Calculated properties

Q: What does LDA give for potassium copper niobium nitride (KCuNbN$_2$) (P-4m2)?
A: The volume is 16.1 Å³ per atom.

Q: What does PBEsol give for CdPbSSe (P3m1)?
A: The volume is 31.3 Å³ per atom.

Q: What does PBE give for indium thallium scandium chloride (In$_2$TlScCl$_6$) (Fm-3m) (at 8 GPa)?
A: The volume is 26.8 Å³ per atom.

Q: What does PBE+U give for manganese zirconium oxide (Mn$_2$ZrO$_4$) (P4$_3$22)?
A: The volume is 13.2 Å³ per atom.

Task: estimate the LDA result for RuPBr (P-6m2) (at 1.5 GPa) (remark: doubtful).
Answer: volume 17.4 Å³ per atom

Task: estimate the SevenNet-0 (machine-learned potential) result for damiaoite (PtIn$_2$) (at 2 GPa).
Answer: volume 22.3 Å³ per atom
In experiments on PtIn2 (Fm-3m) at ambient pressure, the volume is 21.48 Å³/atom (diffraction).

Q: What does PBE+D4 give for Bi$_2$Sb$_2$Se$_3$Te$_3$ (R3m) (-1% biaxial strain in the (0001) plane)?
A: The volume is 29.8 Å³ per atom.

Q: What does PBEsol give for barium calcium titanium oxide (BaCaTi$_2$O$_6$) (Pm)?
A: The volume is 12.2 Å³ per atom.

Task: estimate the MACE-MPA-0 (machine-learned potential) result for cadmium copper oxide (Cd$_2$CuO$_3$) (Immm).
Answer: volume 12.6 Å³ per atom

Q: What does PBE+D3(BJ) give for PdSbI (Pca2$_1$) (-1.5% biaxial strain in the (001) plane)?
A: The volume is 24.8 Å³ per atom.

Q: What does MACE-MPA-0 (machine-learned potential) give for manganese gold phosphide (MnAuP) (P-62m)?
A: The volume is 16.3 Å³ per atom.

Q: What does PBEsol give for calcium strontium titanium oxide (CaSrTi$_2$O$_6$) (Pmm2)?
A: The volume is 11.7 Å³ per atom.

Task: estimate the PBE result for WC-type MoP (+1.2% biaxial strain in the (0001) plane).
Answer: volume 14.8 Å³ per atom
Experimentally, unstrained MoP (P-6m2) has a volume of 14.35 Å³/atom (diffraction).

Q: What does PET-MAD-S 1.6 (machine-learned potential) give for LaY (R3m) (at 4 GPa)?
A: The volume is 31.4 Å³ per atom.

Q: What does GFN1-xTB (tight binding) give for Nb4SSe7 (P3m1)?
A: The volume is 17.5 Å³ per atom.

Q: What does r2SCAN+rVV10 give for hexagonal CsMgCl3 (P63/mmc) (+1.5% uniaxial strain along [0001])?
A: The volume is 27.6 Å³ per atom.